{"compound": "RbCu4Se3", "space_group": "P4/mmm", "method": "r2SCAN meta-GGA", "volume [Å³ per atom]": 20.2}
{"compound": "CuSn2", "space_group": "Fm-3m", "method": "r2SCAN meta-GGA", "volume [Å³ per atom]": 22.1}
{"compound": "CaYb2O4", "space_group": "Pnma", "method": "r2SCAN meta-GGA", "volume [Å³ per atom]": 13.2, "observed": "volume 13.38 Å³/atom (diffraction)"}
{"compound": "In2S3 (indium sulfide)", "space_group": "I4_1/amd", "system": "NSP calculation", "method": "r²SCAN+rVV10", "volume [Å³ per atom]": 23.8, "observed": "In2S3 (I41/amd): volume 23.49 Å³/atom (293 K, diffraction)"}
{"compound": "Sr2PtZn3", "space_group": "Fmmm", "method": "r2SCAN meta-GGA", "volume [Å³ per atom]": 24.1}
{"compound": "RhCu2", "space_group": "P-3m1", "method": "r²SCAN+rVV10", "volume [Å³ per atom]": 12.3}
{"compound": "KMgSb", "space_group": "P4/nmm", "method": "r2SCAN meta-GGA", "volume [Å³ per atom]": 31.9, "observed": "volume 31.65 Å³/atom (diffraction)"}
{"compound": "Na2ThCl6", "space_group": "P4_2/mnm", "method": "HSE06 hybrid DFT", "volume [Å³ per atom]": 30.1}